DFT results

Bi1 Te1 U1 (P4/nmm, no. 129), biaxial ε∥ = +3%, (001) plane / r2SCAN / DOS within ~0.2 eV of EF 0.924 states/eV per atom / spin polarization ratio near the Fermi energy 78.76 % / max. atomic spin moment ms 2.720 μ_B / strain energy per atom 23.32 meV per atom / mean biaxial stress (tension positive) 3.726 GPa
Ir4Cu3Al (I4/mmm) / r2SCAN / bulk modulus B0 257 GPa
C24H14N2O2S2 (P21/c) / HSE06+D3 / computed band-gap energy 1.64 eV [experimental value: C24H14N2O2S2 (P21/c): optical gap = 1.8 eV (film, UV-Vis absorption)]
Na1 O8 P3 (C2/m, no. 12), under uniaxial strain of -3% in the [001] direction / DSH / computed band-gap energy 9.31 eV
Au4 Li3 Mn2 (C2/m, no. 12) / PET-OMat-S (machine-learned potential) / bulk modulus B0 70 GPa
B6 Nb1 Ta2 (R-3m, no. 166) / rev-vdW-DF2 / computed band-gap energy 0.00 eV
NiAs-type NbS (P63/mmc), started as NiAs type / LDA / bulk modulus B0 209 GPa
Au1 Fe2 Y3 (P4/mmm, no. 123) / HSE06 (remark: doubtful) / formation enthalpy -0.26 eV/atom